Substitutional aluminum on the silicon site (next to 3 Co, 1 Ni and 6 Si) in CoNi2Si6 (space group P-3m1, #164) (1-in-24 replacement) was studied in DFT (PBE), where its N(E) within ~0.4 eV of EF equals 0.211 states/eV per atom.
Within r²SCAN+rVV10, substitutional iron on the tungsten site (site 2 of 2) in NbW2Mo2C5 (space group P3m1, #156) (1-in-8 replacement) is found to have a N(E) within ~0.4 eV of EF of 0.269 states/eV per atom.
Within HSE06 hybrid DFT, the (100) surface of NbP2 (space group C2/m) (7.7 Å film) is found to have a work function of 3.76 eV.
A sheet of InGaSeTe was studied in WC (remark: doubtful), where its electron affinity (EA) equals 4.32 eV.
Within DFT (PBEsol), a neutral manganese vacancy in B20 MnSi (32 atoms/cell) is found to have a N(E) within ~0.4 eV of EF of 0.743 states/eV per atom, a spin polarization near the Fermi level of -17.57 %, a net spin magnetic moment per cell of 14.87 μB and a max. atomic spin moment ms of 1.115 μB.
Within DFT (PBE), Ga substituting for Ge (site 1 of 9) in Ge3Si (space group P1) (1 in 18) is found to have a calculated energy gap between occupied and unoccupied states of 0.000 eV.
Y4P2Se3 (space group P-6m2, #187) was studied in r2SCAN meta-GGA, where its cell volume per atom equals 27.1 Å³/atom.
Within DFT (PBE), TaSTe (space group I-4m2, #119) (remark: doubtful) is found to have a N(E) within ~0.4 eV of EF of 0.648 states/eV per atom.
The (100) face of PdNiGeSi (space group Pmn21, #31) (7.0 Å slab) was studied in DFT (PBE), where its calculated energy gap equals 0.00 eV.
The (100) face of ordered Si0.5Ge0.5 (space group Pmma, #51) (9.9 Å thick hydrogen-passivated film) was studied in r2SCAN meta-GGA (remark: doubtful: it includes the strain energy of another functional's geometry), where its surface formation energy with respect to the bulk and H2 molecules equals 0.232 J/m^2.
Within HSE06@PBE, a freestanding sheet of Bi2InSbS2Te4 (space group Pm, #6) (3-layer) (remark: doubtful) is found to have an E_vac − E_VBM of 4.96 eV.
Measurements on bulk Ga2O3 (α, corundum, R-3c) find a band gap of 5.1 eV. Within rSCAN, the (0001) surface of alpha-Ga2O3 (space group R-3c) (6.8 Å film) is found to have a calculated energy gap of 3.49 eV.
Within r2SCAN meta-GGA, Mg4SnSiO8 (space group F-43m) is found to have a CBM effective mass of 0.36 m_0.
TiTaSi4 (space group Amm2, #38) was studied in rev-vdW-DF2, where its N(E) within ~0.4 eV of EF equals 0.405 states/eV per atom.
Within DFT (PBEsol), the (001) face of gamma-SnF2 (space group P41212, #92) (12.4 Å slab) is found to have a surface energy of 0.15 J/m^2.
Within WC, zincblende TaC is found to have a N(E) within ~0.2 eV of EF of 0.362 states/eV per atom and an average electron speed at the Fermi level of 6.924 10⁵ m/s.
Substitutional lithium on the cadmium site (site 4 of 5) in Cd5HgSe5Te (space group P3m1, #156) (1-in-15 replacement) was studied in DFT (PBEsol) (remark: doubtful), where its doped-site bond distance d_avg, averaged over the 4 nearest neighbours equals 2.557 Å.
Within AM05, Ti2CSi (space group P21/m, #11) is found to have a N(E) within ~0.2 eV of EF of 0.512 states/eV per atom.
Experiment gives Ge3N4 (phase not stated) a static permittivity of 6.5 (film). Ge3N4 (space group I-43d, #220) was studied in DFT (PBEsol), where its static dielectric constant ε0 equals 12.3.
SbI3F8 (space group P-1, #2) was studied in r²SCAN+D3(BJ)-ATM, where its CBM effective mass equals 3.85 m_0.
A freestanding sheet of Sb2S3 was studied in DFT-LDA, where its mean distance to the closest neighbouring atom equals 2.505 Å, its out-of-plane distance between the outermost atoms equals 4.936 Å, its a equals 3.788 Å, its b lattice parameter equals 10.63 Å and its average distance from S to its 3 nearest neighbors equals 2.668 Å.
In9Ga3Se9TeS2 (space group P31m, #157) was studied in HSE06@PBE, where its calculated energy gap equals 0.99 eV.
A neutral sodium interstitial in NaS (space group P31m, #157) (36 atoms/cell) was studied in rSCAN (remark: doubtful), where its net spin magnetic moment per cell equals 0.950 μB.
Within DFT-LDA, the (11-20) face of TiS (space group P-6m2, #187) (11.2 Å slab) is found to have a N(E) within ~0.2 eV of EF of 0.862 states/eV per atom.
Within PBE+D3, the (001) face of alpha-MgH2 (9.0 Å slab) (remark: doubtful: it includes the strain energy of another functional's geometry) is found to have a surface energy of 0.91 J/m^2.
Within WC, InSc2AlO6 (space group Cm) (remark: doubtful) is found to have a harmonic average of the effective mass of holes over crystal directions of 3.893 m_0.
MgAs2O6 (space group C2/m, #12) was studied in DFT-LDA, where its harmonic average of the effective mass of holes over crystal directions equals 2.982 m_0.
Within PET-OMat-S (machine-learned potential), Sc5InY2N8 (space group Pm, #6) is found to have a ΔEf of -1.60 eV/atom.
Within DFT (PBE), the (0001) face of hcp Li (space group P63/mmc, #194) (10.2 Å slab) is found to have a surface energy of 0.52 J/m^2.
When bulk PbS0.5Se0.5 (alloy, Fm-3m) is measured, the band gap is 0.33 eV (300 K). Within HSE06@PBE, the (11-20) face of ordered PbS0.5Se0.5 (space group R3m, #160) (6.3 Å slab) is found to have a calculated energy gap of 0.86 eV.
When BeAl2O4 (chrysoberyl, Pnma) is measured, the band gap is 9.0 eV (single crystal). Within r2SCAN meta-GGA, BeAl2O4 (space group P21/m) is found to have a calculated energy gap of 5.19 eV.
Ti2CrN3 (space group I4/mmm, #139) was studied in PET-OMat-S (machine-learned potential), where its B0 equals 244 GPa.